antifluorite dilithium telluride (under biaxial strain of -1% in the (001) plane) was studied in r2SCAN+D3(BJ), where its V/N equals 22.0 Å³/atom. Experiment gives unstrained Li2Te (Fm-3m) a volume of 22.93 Å³/atom (diffraction).
Pt2InF8 (space group C2/m) (under biaxial strain of +3% in the (010) plane) was studied in PET-OMat-S (machine-learned potential), where its V/N equals 17.2 Å³/atom.
Within DFT-PBEsol, Ti2BiAs3 (space group Fmm2) is found to have a V/N of 18.2 Å³/atom.
germanium monoarsenide (space group C2/m) was studied in HSE06+D3(BJ), where its V/N equals 22.8 Å³/atom.
Within DFT-r2SCAN, TaNi2B2 (space group I4/mmm) is found to have a V/N of 9.6 Å³/atom.
Within DFT-r2SCAN, eta-AuSn4 (space group Ccce) (uniaxial [100] strain of +0.8%) is found to have a V/N of 25.6 Å³/atom. In the lab, unstrained AuSn4 (Aea2) shows a volume of 24.84 Å³/atom (diffraction).
Within MACE-MPA-0 (machine-learned potential), MgTa2S6 (space group Imm2) is found to have a V/N of 22.0 Å³/atom.
NbIrCo (space group P63/mmc) (at 12 GPa) was studied in DFT-r2SCAN, where its V/N equals 13.3 Å³/atom.
2H-PbI2 (space group P-3m1) was studied in r2SCAN+rVV10, where its V/N equals 42.6 Å³/atom. Experiment gives it a volume of 41.79 Å³/atom (diffraction).
Zr2WN3 (space group Immm) was studied in DFT-r2SCAN, where its V/N equals 11.3 Å³/atom.
Within DFT-PBEsol, Au2Ag8InSn (space group Cm) is found to have a V/N of 17.6 Å³/atom.
Within PET-MAD-S 1.6 (machine-learned potential), In3Ga2AsSb4 (space group Imm2) is found to have a V/N of 31.2 Å³/atom.
NbMnIrNi (space group Pmmm) was studied in DFT-PBEsol, where its V/N equals 13.1 Å³/atom.
Within DFT (LDA), MgGeS2 (space group P6_3mc) is found to have a V/N of 21.4 Å³/atom.
InSBr (space group Pmn21) was studied in r2SCAN+D3(BJ), where its V/N equals 29.4 Å³/atom.
CsRbOsO2F4 (space group Cm) was studied in DFT (LDA), where its V/N equals 16.0 Å³/atom.
RbHg2InSe4 (space group I222) was studied in DFT-PBEsol, where its V/N equals 31.2 Å³/atom.
Within DFT-HSE06, CuAsSe (space group P-3m1) is found to have a V/N of 21.7 Å³/atom. When CuAsSe (Pbcn) is measured, the volume is 21.29 Å³/atom (diffraction).
Within PET-OMat-S+D3(BJ) (machine-learned potential), ScInAl2N4 (space group P-4m2) (at 15 GPa) is found to have a V/N of 11.6 Å³/atom.
Within DFT-r2SCAN, iron monoxide (space group P4_2/mmc) (remark: not the ground state; doubtful: the cell isn't fully relaxed) is found to have a V/N of 10.1 Å³/atom. Measurements on FeO (R-3m) find a volume of 10.05 Å³/atom (10 K, diffraction).
Within PET-OMat-S (machine-learned potential), Ta6NiPt3 (space group Amm2) (+0.75% biaxial strain in the (100) plane) is found to have a V/N of 17.0 Å³/atom.
CdHg2ZnS4 (space group P3m1) was studied in DFT-r2SCAN, where its V/N equals 24.2 Å³/atom.
SnSc4S7 (space group P-3m1) was studied in DFT (LDA), where its V/N equals 20.3 Å³/atom.
Hf3TaAs (space group Pm-3m) was studied in SOGGA, where its V/N equals 22.5 Å³/atom.